First-principles data

revTPSS run on cubic Laves phase LaRh2 finished: lattice constant a = 7.595 Å; vs experimental value: a = 7.647 Å (diffraction)
HSE06 run on zinc-blende indium monoantimonide finished: energy of formation = -0.2 eV/atom; vs experimental value: formation enthalpy = -31 kJ/mol, or -0.16 eV/atom (298 K, thermochemical tables)
vdW-DF2 run on B2 RhGa finished: lattice constant a = 3.136 Å; vs experimental value: a = 3.01 Å (CsCl type)
HSE06, corrected for spin-orbit coupling run on scheelite-type BaWO4 in I41/a finished: calculated band gap = 6.4 eV
optB88-vdW run on wolframite-type manganese tungsten oxide finished: energy of formation = -2.2 eV/atom; vs experimental value: formation enthalpy = -312 kcal/mol (huebnerite, 298 K)
G0W0@HSE06 run on Cs2HgSn3Se8 in P212121, on the r2SCAN+rVV10 structure finished: calculated band gap = 2.4 eV; vs experimental value: band gap = 1.96 eV (orthorhombic)
BLYP run on barium samarium copper oxide (BaSm2CuO5) in Pnma, No. 62 finished: electronic permittivity = 6.34
PBE0 run on A15 Ti3Ir in Pm-3n finished: spin moment of Ti = 0.45 μB
vdW-DF3-opt2 run on FeOCl (iron(III) oxychloride) in Pmmn, No. 59 finished: volume = 16 Å³/atom; vs experimental value: volume = 16.47 Å³/atom (diffraction)
BEEF-vdW run on BaV6O11 in P63/mmc finished: spin moment of V = 1.36 μB
BLYP run on Tl (elemental thallium) in P63/mmc, No. 194 finished: bulk modulus = 18 GPa; vs experimental value: bulk modulus = 35.9 GPa (hcp)
LAK run on face-centered cubic iridium finished: isotropic shear modulus = 223 GPa, isotropic Young's modulus = 547 GPa, isotropic Poisson's ratio = 0.227, elastic constant C11 = 576 GPa, elastic constant C12 = 212 GPa, elastic constant C13 = 212 GPa; vs experimental value: shear modulus = 208 GPa (293 K), Young's modulus = 510 GPa (in tension), Poisson's ratio = 0.26 (fcc, 293 K), C11 = 580 GPa (fcc, 298 K), C12 = 242 GPa (single crystal, 300 K)
r2SCAN with independent particles and HSE06's gap, where absorption reaches 1 per μm run on γ-Ge3N4 in Fd-3m, on the r2SCAN structure (remark: by direct transitions alone, 0.51 eV above the indirect gap) finished: calculated optical gap = 3.95 eV
r2SCAN run on thallium silver telluride (TlAgTe2) in I-4m2, No. 119 finished: energy of formation = 0.0 eV/atom; vs experimental value: formation enthalpy = -71.51 kJ/mol (298 K, EMF)
PBE0 run on Cs2CdGe3Se8 in P212121 finished: volume = 35 Å³/atom; vs experimental value: volume = 31.10 Å³/atom (293 K, diffraction)
an optimally tuned hybrid with spin-orbit coupling run on chalcopyrite cadmium silicon diarsenide in I-42d, No. 122, using the r²SCAN-relaxed structure finished: calculated band gap = 1.4 eV; vs experimental value: band gap = 1.55 eV (chalcopyrite, at Γ)
vdW-DF2 run on orthorhombic plumbous bromide finished: energy of formation = -1.0 eV/atom; vs experimental value: formation enthalpy = -278.7 kJ/mol (standard enthalpy quoted from a thermochemical table)
r2SCAN+D4 run on diamond cubic elemental silicon in Fd-3m, No. 227 (remark: without LO-TO splitting) finished: top optical phonon = 523 cm-1; vs experimental value: highest zone-centre phonon = 520.2 cm⁻¹ (diamond, single crystal, 298 K, Raman scattering)
LAK run on MgAl2O4 spinel in Fd-3m finished: lattice constant a = 8.101 Å; vs experimental value: a = 8.08 Å (spinel, 299 K, X-ray diffraction)
HSE06+D3 run on B20 PtAl in P213, No. 198 finished: lattice constant a = 4.805 Å; vs experimental value: a = 4.855 Å (B20)
LDA run on CeOs4P12 in Im-3 finished: bulk modulus = 197 GPa; vs experimental value: bulk modulus = 150 GPa (filled skutterudite, LaFe4P12 type, x-ray diffraction)
AM05 run on fluorite-type strontium dichloride (remark: without LO-TO splitting) finished: top optical phonon = 172 cm-1
B3LYP run on Nd2Zr2O7 in Fd-3m finished: energy of formation = -3.8 eV/atom; vs experimental value: formation enthalpy = -4122 kJ/mol, or -3.8835 eV/atom (298 K)
r2SCANh run on orthorhombic SiP in Cmc21 finished: lattice constant a = 3.518 Å, lattice constant b = 20.501 Å, lattice constant c = 14.521 Å; vs experimental value: a = 3.526, b = 20.563, c = 13.666 Å (single crystal, 293 K, single-crystal X-ray diffraction, on the paper's own axes)